Simulation summary

Hg7S4Se3 [R3m, No. 160] / Stillinger-Weber (force field) / volume: 26.4 Å³/atom
Ba2Al2Se5 [P-3m1] / vdW-DF3-opt1 / calculated band gap: 1.60 eV
GaGeTe [C2/m, No. 12], +2.25% uniaxial strain along [100], other dimensions held / DFT-HSE06 / calculated smallest direct gap: 0.627 eV
K4SiCN4 [C2/m, No. 12] / PET-MAD-S 1.6 (machine-learned potential) / volume: 20.2 Å³/atom
21R-SiC [R3m, No. 160], +3.6% uniaxial strain along [1-100], other dimensions held / DFT-PBEsol / static permittivity: 10.8; vs experiment: unstrained SiC (4H, P63mc): static permittivity 10
Pb2HfOS3 [Immm, No. 71] / DFT-r2SCAN / mean electron mass: 0.24 m_e
CrTiSiC3 [P3m1, No. 156] / vdW-DF2 / net moment: 0.32 μB/atom
BaSrMo2O8 [Pm, No. 6], +1.6% biaxial strain in the (100) plane / DFT-PBEsol (remark: without LO-TO splitting) / top optical phonon: 907 cm-1; vs experiment: unstrained BaSrMo2O8 (alloy, I41/a): highest zone-centre phonon 892 cm⁻¹ (FT-Raman)
Ti3Mo2Co [P4/mmm, No. 123] / DFT-PBEsol / density of states within about 0.2 eV of the Fermi level: 1.105 states/eV per atom / spin polarisation near the Fermi level: -0.86 % / largest spin moment on one atom: 0.419 μB
Pb2Hg3Te5 [I-4m2] / GW (G0W0 from r2SCAN) / calculated smallest direct gap: 1.091 eV
BaCdSn [P63/mmc, No. 194] / DFT-r2SCAN / density of states within about 0.2 eV of the Fermi level: 0.158 states/eV per atom
ZrGe2C3 [Imm2, No. 44] / TASK / hole mass (harmonic mean over directions): 0.579 m_e
RuRh [Pmmn, No. 59] / HISS / volume: 13.2 Å³/atom
Sn3SiGe4 [R3m, No. 160] / DFT-r2SCAN / volume: 27.0 Å³/atom
Lu2PtAg [P4/mmm] / DFT-r2SCAN / density of states within about 0.2 eV of the Fermi level: 0.528 states/eV per atom / mean Fermi velocity: 6.934 10⁵ m/s / Drude plasma energy (mean over directions): 6.248 eV / Drude plasma energy (in the basal plane): 6.269 eV / Drude plasma energy (along c): 6.206 eV / resistivity times mean free path, ρλ (mean over directions): 9.301 10⁻¹⁶ Ω m²
merenskyite (PdTe2), -1.5% uniaxial strain along [0001] / TM / volume: 23.8 Å³/atom; vs experiment: unstrained PdTe2 (P-3m1): volume 23.90 Å³/atom (113 K, diffraction)